First-principles data

| Crystal | Symmetry | Method | Result | lab value |
|---|---|---|---|---|
| Cu3(BO3)2 | P6/m | r²SCAN+U | V/N 17.3 Å³/atom | Cu3(BO3)2 (P-1): volume 10.25 Å³/atom (diffraction) |
| ZrNbN | P4/nmm, No. 129 | r²SCAN with the coupling to phonons | Sommerfeld constant γ from r2SCAN 4.70 mJ/(mol K²) | - |